First-principles data

We ran DFT-r2SCAN on Zn₁₂SeSTe₁₀ (space group P1) and found that its average volume per atom is 27.2 Å3/atom.

When rock-salt CsCl (space group Fm-3m) is calculated with DFT-PBEsol, the calculated E_gap is 4.88 eV. In experiments on CsCl (Pm-3m), the band gap is 8.3 eV.

We ran DFT-PBE on a (11-20) slab of tantalum(III) nitride (space group P-6m2) (8.7 Å thick layer) and found that its surface energy γ is 3.10 J m-2.

We ran HSE06+D4 on CuLiS (space group P4₂/mmc) and found that its calculated min. direct gap is 1.816 eV.

When a (001) slab of ordered Sc₀.₆Al₀.₄N (space group Immm) (15.2 Å thick layer) is calculated with SCAN (remark: doubtful: it includes the strain energy of another functional's geometry), the surface energy γ is 2.82 J m-2.

When a (11-20) slab of ordered Mg₀.₅Zn₀.₅O (space group P3m1) (4.9 Å thick layer) is calculated with DFT-PBE, the E_vac − E_CBM is 3.18 eV.

When the (11-20) surface of alpha-Zr (space group P63/mmc) (6.4 Å film) is calculated with DFT-PBEsol (remark: doubtful: the cells may differ in a second way, such as a distortion that only some of them made, so their differences needn't come from the stated change), the near-Fermi-level density of states (DOS, window half-width ≈ 0.4 eV) is 1.349 states/eV per atom.

We ran SevenNet-l3i5 (machine-learned potential) on Al₂Cl₃F₃ (space group Fmmm) and found that its average volume per atom is 17.6 Å3/atom.

We ran EAM (force field) on W₃Fe (space group Fm-3m) and found that its G_H is 125.6 GPa, its modulus of elasticity (Hill average) is 323.4 GPa, its elastic stiffness constant C11 is 394.7 GPa, its elastic stiffness constant C12 is 182.6 GPa, its elastic stiffness constant C44 is 140.7 GPa and its Hill-averaged Poisson ratio is 0.287.

We ran LAK on neutral zirconium on the zinc site in ZnNi₄Zr (space group F-43m) (supercell of 24 atoms) and found that its near-Fermi-level density of states (DOS, window half-width ≈ 0.4 eV) is 0.660 states/eV per atom.

We ran DFT-PBE on L12 Pd₃Au (remark: doubtful: it includes the strain energy of another functional's geometry) and found that its formation energy per atom is -0.03 eV per atom.

We ran DFT-PBEsol on the (010) surface of PdSeS (space group Pca21) (17.6 Å film) and found that its average nearest-neighbour interatomic distance is 2.269 Å, its distance between the top and bottom atomic planes of the slab is 15.98 Å and its shortest interatomic distance d_min is 2.235 Å.

When 1T-PtSSe is calculated with DFT (LDA) (remark: doubtful), the near-Fermi-level density of states (DOS, window half-width ≈ 0.2 eV) is 0.178 states/eV per atom.

We ran rev-vdW-DF2 on a sheet of cobaltous iodide (space group P-3m1) (2L) and found that its average nearest-neighbour interatomic distance is 2.649 Å, its thickness d from the bottommost to the topmost atom is 9.196 Å and its average spacing between adjacent layers is 6.287 Å.

When yttrium substituting for lutetium in MnCoLuSi₂ (space group I-4m2) (1/5 substitution) is calculated with PET-OMat-S (machine-learned potential), the ΔE_sub is -0.07 eV.

When a (010) slab of Nb₂S₅ (space group Pmmn) (22.6 Å thick layer) is calculated with DFT (LDA), the work function φ is 5.63 eV.